Computed values

CuCa2O3 (Immm, No. 71), In substituting for Cu (InCu), 1 of 5 replaced by vdW-DF3-opt1 (remark: doubtful: it includes the strain energy of another functional's geometry) => ΔE_sub 0.6 eV
Sb6Te3Se (Pm, No. 6) by PET-MAD-S 1.6 (machine-learned potential) => θ_D^el 171.4 K
NiAs-type PdTe, Si substituting for Pd (SiPd), 1 of 16 replaced by SG4 => electronic density of states near the Fermi level (within about 0.4 eV) 0.540 states/eV per atom
RbIF, (101)-oriented slab, ≈8-Å-thick layer with the outermost Rb substituted by Na, indices in the ordered crystal's lattice basis by GGA-PBEsol => average nearest-neighbor distance ⟨d_NN⟩ 2.409 angstrom, out-of-plane distance between the outermost atoms 4.870 angstrom, distance from a substituted site to the nearest host atom in the film 2.169 angstrom
PtRu (110) surface (P4/nmm, No. 129), 5.7 Å thin film by r²SCAN => electron work function 5.2 eV
Al3Ti2 (P4/m, No. 83) by HSE06 => electronic density of states near the Fermi level (within about 0.2 eV) 0.460 states/eV per atom
Ir2FeMg (Fm-3m, No. 225) by HSE06 => electronic density of states near the Fermi level (within about 0.2 eV) 0.277 states/eV per atom, spin polarization near E_F 16.25 %, largest on-site spin moment 3.661 Bohr magnetons
Mo2WNbTe8 (P-6m2, No. 187), Se substituting for Te (SeTe) (site 1 of 4), 1 of 32 replaced by HSEsol (remark: doubtful: the cells may differ in a second way, such as a distortion that only some of them made, so their differences needn't come from the stated change) => electronic density of states near the Fermi level (within about 0.4 eV) 0.246 states/eV per atom
Al4NiCo3 (P4/mmm, No. 123), neutral vacant Ni site (VNi), 32 atoms per supercell by GGA-PBEsol => electronic density of states near the Fermi level (within about 0.4 eV) 0.483 states/eV per atom, total spin moment m_s of the cell 0.000 Bohr magnetons, largest on-site spin moment 0.000 Bohr magnetons
Sn2AlTi5 (101) surface (I4/mcm, No. 140), 11.5 Å thin film by HSE06 (remark: doubtful: it includes the strain energy of another functional's geometry) => surface energy per unit area 1.8 J/m^2
Ti2Ir9Ni (P4/mmm) by GGA-PBEsol => electronic density of states near the Fermi level (within about 0.4 eV) 0.933 states/eV per atom
PtCaBa (P4/nmm, No. 129) by r2SCAN+rVV10 => atomic volume 31 Å³/atom
Cu5HfSc4 (101) surface (P4/mmm, No. 123), 9.4 Å thin film by LDA => electronic density of states near the Fermi level (within about 0.2 eV) 1.132 states/eV per atom
Ga2Pt2CaBa (P-3m1, No. 164) by HSE06 => electronic density of states near the Fermi level (within about 0.4 eV) 0.491 states/eV per atom
Co4CuSe8 (F-43m), (001) surface, 14.6 Å film by GGA-PBEsol => calculated band gap E_g 0.0 eV
Na2H6PtO6 (P-3), sheet, 1 layer by r2SCAN+rVV10 => ionisation energy 5.1 eV
PdTa2S6 (C2/m, No. 12) by r2SCAN+D3(BJ) => lattice parameter a 11.84 angstrom, b-axis lattice constant 3.275 angstrom, unit-cell edge length c 9.965 angstrom [experiment: a = 11.787, b = 3.272, c = 9.971 Å (diffraction, on the paper's own axes)]
LaAgGa2Al (I-4m2), (100) surface, 8.5 Å film by GGA-PBEsol => surface energy per unit area 1.3 J/m^2
Co2Sc2Si (100) surface (C2/c, No. 15), 12.7 Å thin film by r2SCAN+rVV10 (remark: doubtful: it includes the strain energy of another functional's geometry) => surface energy per unit area 2.1 J/m^2
ZrS2 (100) surface (P2_1/m, No. 11), 19.2 Å thin film by HISS (remark: doubtful: it includes the strain energy of another functional's geometry) => surface energy per unit area 0.2 J/m^2
Ta2NbMoCo12 (C2) by r²SCAN => electronic density of states near the Fermi level (within about 0.4 eV) 0.844 states/eV per atom
AgCu3Al2 (P3m1), neutral Ag vacancy, 54-atom cell by HSE06 => electronic density of states near the Fermi level (within about 0.4 eV) 0.230 states/eV per atom
Sr2CaBN3 (P4/mmm) by PET-OMat-S (machine-learned potential) => incompressibility 69 GPa
BiCuSr (P-6m2, No. 187), Sb substituting for Bi (SbBi), 1 of 8 replaced by r2SCAN+rVV10+SOC => electronic density of states near the Fermi level (within about 0.4 eV) 0.239 states/eV per atom
Al8Ni4Ca (C2/m, No. 12), neutral vacant Al site (VAl) (10-fold site), pure-element reservoirs, 26-atom supercell by r²SCAN => E_form 2.3 eV
PtCo2Hf5 (Fmmm, No. 69), Ir substituting for Co (IrCo), 1 of 8 replaced by SOGGA => electronic density of states near the Fermi level (within about 0.4 eV) 1.060 states/eV per atom
Cu2Ni2Ru (R-3m, No. 166) by PBEsol+SOC => electronic density of states near the Fermi level (within about 0.2 eV) 0.873 states/eV per atom
ZnLiPO4 (I-4, No. 82) by GGA-PBEsol => hole eff. mass (directional harmonic avg.) 2.752 m_0, G_VRH 28.38 GPa, aggregate Young's modulus Y (VRH) 74.57 GPa, c11 94.71 GPa, c12 41.46 GPa
Sr2MgZn, (110) film, about 8 Å thick, with Ga for the outermost Mg by HSE06 => calculated band gap E_g 0.0 eV
HfTeSe4 (C2/m, No. 12), atomically thin sheet, 2 layers thick by rVV10 => energy of cleavage 0.4 J/m^2
SnPt2Y (10-10) surface (P6_3/mmc, No. 194), 3.9 Å thin film by GGA-PBEsol => electron work function 3.9 eV
Mg2TiSn (P4/mmm), neutral Ti-on-Mg antisite, 32-atom cell by r2SCAN+SOC => electronic density of states near the Fermi level (within about 0.4 eV) 0.638 states/eV per atom